- BaPbH4 (space group P-6m2): WC DOS within ~0.2 eV of E$_{F}$ 0.050 states/eV per atom
- Sn$_{7}$Si$_{5}$ (space group Cm, no. 8): r²SCAN average volume per atom 28.3 Å³/atom
- zinc-blende AgBr, (001) biaxial strain, ε = +0.5%: PBE mass density 4.960 g cm⁻³, mean nearest-neighbour distance 2.733 Å, minimum first-shell distance around Br 2.733 Å, first-shell Br bond distance (max.) 2.733 Å, perpendicular strain ε$_{⊥}$ along the (001) normal -0.853 %; vs observed: unstrained AgBr (bromyrite, Fm-3m): density = 6.473 g/cm³ (298 K)
- GaInPAs (space group Pm, no. 6), (100) biaxial strain, ε = -3%: r²SCAN E(ε) − E(0) 22.52 meV per atom, mean biaxial stress (tension positive) -5.180 GPa
- rock-salt TmSb: LDA (remark: doubtful) DOS within ~0.2 eV of E$_{F}$ 4.729 states/eV per atom, avg. Fermi velocity v$_{F}$ 0.743 10⁵ m/s
- RhW (space group P$\bar{6}$m2, no. 187): LDA formation energy -0.09 eV/atom
- B2 TiRu (space group Pm-3m), +3.6% biaxial strain in the (111) plane, other dimensions held: PBE computed bandgap energy 0.00 eV; vs observed: unstrained TiRu (B2, Pm-3m): band gap = 0 eV (a metal, no gap)
- Ta$_{3}$As$_{5}$ (space group Pmmm, no. 47), 8 GPa: SCAN DOS within ~0.2 eV of E$_{F}$ 0.513 states/eV per atom
- Hf$_{2}$Si$_{2}$SeS (space group P4mm, no. 99), uniaxially strained by +1.5% along [001], zero transverse strain: MACE-MPA-0 (machine-learned potential) (remark: without LO-TO splitting) ω$_{max}$(Γ) 288 1/cm
- PbAlMn (space group P4/nmm, no. 129), constrained to the MnAlGe lattice: LDA net magnetic moment μ 0.49 μB/atom
- Ba5Mn2BiO10 (space group I4/mmm): PBE+U formation energy -2.52 eV/atom
- MgSrH$_{4}$ (space group Cmc2$_{1}$, no. 36): HSE06@PBE computed bandgap energy 3.75 eV
- hexagonal ZnS, initially wurtzite: PBE ΔE relative to P63mc (form 1) 2.16 meV per atom
- ZnSiN$_{2}$ (space group P3m1, no. 156), ε_[0001] = -1%, uniaxial: WC E(ε) − E(0) 1.311 meV per atom, σ (uniaxial, tension positive) -3.702 GPa
- sulvanite VCu$_{3}$S$_{4}$ (space group P$\bar{4}$3m, no. 215): MACE-MPA-0 (machine-learned potential) average volume per atom 20.1 Å³/atom; vs observed: volume = 19.59 Å³/atom (diffraction)
- NbAg (space group P4/mmm): PBE DOS within ~0.2 eV of E$_{F}$ 0.938 states/eV per atom, avg. Fermi velocity v$_{F}$ 5.419 10⁵ m/s
- Zn$_{3}$BeO$_{4}$ (space group I$\bar{4}$2m, no. 121): PET-OMat-S (machine-learned potential) average volume per atom 10.8 Å³/atom
- SnGeO4 (space group Cmmm), +3.6% shear strain between [001] and [010]: GW (G0W0 from PBE) computed E$_{g}$^dir 2.635 eV
- Al$_{3}$Ga$_{3}$N$_{5}$As (space group Cm, no. 8): PET-OMAD-S (machine-learned potential) bulk modulus B 149 GPa
- zinc-blende GaAs, (001) biaxial strain, ε = +1.5%: r²SCAN E(ε) − E(0) 3.840 meV per atom, mean biaxial stress (tension positive) 1.770 GPa
- cubic TiSrO$_{3}$, 6 GPa: PBEsol (remark: doubtful) directionally averaged hole effective mass (harmonic mean) 1.088 m_e
- InAlN$_{2}$ (space group P4/nmm, no. 129): PET-OMAD-S (machine-learned potential) average volume per atom 10.6 Å³/atom
- GeSi$_{5}$N$_{8}$ (space group Pm, no. 6), (001) biaxial strain, ε = -2.4%: PBE average volume per atom 10.6 Å³/atom
- MoRuN$_{2}$ (space group P3m1, no. 156): AM05 (remark: doubtful: it includes the strain energy of another functional's geometry) formation energy -0.12 eV/atom
- Bi$_{2}$Mn$_{3}$Zr$_{3}$ (space group R32, no. 155), opposite spins on successive (0001) layers: AM05 net magnetic moment μ 0.00 μB/atom
- tetragonal perovskite HfSrO$_{3}$, ε_[100] = +1.5%, uniaxial: HSE06@PBE computed bandgap energy 5.74 eV; vs observed: unstrained HfSrO3 (cubic perovskite, Pm-3m): band gap = 6.1 eV
- Ga$_{6}$Fe$_{6}$Hf (space group Immm, no. 71), (001) biaxial strain, ε = -1.5%: LDA lattice parameter along the a axis 4.790 Å, b 7.992 Å, c 8.446 Å, mass density 9.571 g cm⁻³, mean nearest-neighbour distance 2.452 Å, minimum first-shell distance around Fe 2.395 Å
- MgHgSe2 (space group R3m), -2% biaxial strain in the (10-10) plane: PBEsol average volume per atom 27.7 Å³/atom
- Mg5HgSe5Te (space group P3m1): PET-OMat-S (machine-learned potential) (remark: without LO-TO splitting) ω$_{max}$(Γ) 306 1/cm
- TiPb$_{2}$SiO$_{6}$ (space group P4/mmm, no. 123), 7.5 GPa: GLLB-SC computed E$_{g}$^dir 2.611 eV
- CdC6 (space group P6/mmm): PBE lattice parameter along the a axis 4.272 Å, c 8.357 Å, mass density 2.320 g cm⁻³, mean nearest-neighbour distance 1.829 Å
- Nb$_{4}$C$_{3}$N (space group Pmm2, no. 25): r²SCAN mass density 7.691 g cm⁻³, mean nearest-neighbour distance 2.249 Å